Simulation summary

When Mg4La6GaSn (Cmmm) (1 + 1 superlattice) is calculated with SevenNet-l3i5 (machine-learned potential), the compression modulus is 37 GPa.
When IrIn2Sn2 (P4/nbm) (2 + 2 superlattice) is calculated with GGA-PBEsol, the ΔEf is -0.15 eV/atom.
When HfTi₂AlN (Cmcm) is calculated with r²SCAN, the ΔEf is -1.08 eV/atom.
When Li2Lu2Pd2SiGe (R3m) (2 + 2 superlattice) is calculated with GGA-PBEsol, the theoretical band gap is 0.52 eV.
We ran MS-B86bl on VAg₂ (C2/m) and found that its N(E) within ~0.4 eV of EF is 0.632 states/eV per atom.
When BaCaSTe (P2₁/m) is calculated with r²SCAN, the directionally averaged hole effective mass (harmonic mean) is 0.507 mₑ.
When Rb₂SrCaAs₂ (P4̄m2) is calculated with r²SCAN, the effective mass of electrons is 0.25 mₑ.
When HfTiGe₂O₈ (I4̄) (1 + 1 superlattice) is calculated with GGA-PBEsol (remark: doubtful), the effective mass of electrons is 5.56 mₑ.
When LaYIr₂AlGa₂ (Cm) (1 + 1 superlattice) is calculated with GGA-PBEsol, the N(E) within ~0.4 eV of EF is 0.524 states/eV per atom and the maximum phonon frequency at Γ (simulation cell) is 316.8 cm-1.
When Hf₂Au₂InGa (R3m) (1 + 1 superlattice) is calculated with PET-MAD-S 1.6 (machine-learned potential), the average volume per atom is 21.1 Å³ per atom.
We ran r2SCAN+D3(BJ) on sudovikovite (platinum(IV) selenide) and found that its C33 is 22.36 GPa, its C44 is 27.14 GPa and its Poisson's ratio (Voigt–Reuss–Hill average) is 0.224. As measured, PtSe2 (layered, P-3m1) has a C33 of 31.8 GPa (film, low-frequency Raman and coherent phonon spectroscopy).
We ran r2SCAN+rVV10 on Ba₂SnPbO₆ (P4/mmm) (1 + 1 superlattice) and found that its ΔEf is -2.26 eV/atom.
When SrZrN₂ (R3̄m) is calculated with SCAN+rVV10 (remark: doubtful: it includes the strain energy of another functional's geometry), the ΔEf is -1.66 eV/atom.
We ran RS-DDH on Al₂SSe₂ (I4₁md) and found that its strong-absorption edge at α = 10 × 10⁴ cm⁻¹ is 5.332 eV, its reflectance (589 nm) is 13.26 %, its RI at 589 nm is 2.145, its Im(ñ) at 589 nm is 0.000, its RI at 193 nm is 3.416 and its Im(ñ) at 193 nm is 1.167.
We ran LDA on Pd₂B (Pnnm) and found that its N(E) within ~0.4 eV of EF is 0.273 states/eV per atom.
We ran OFR2 on CuGeAsTe (R3m) and found that its N(E) within ~0.4 eV of EF is 0.297 states/eV per atom.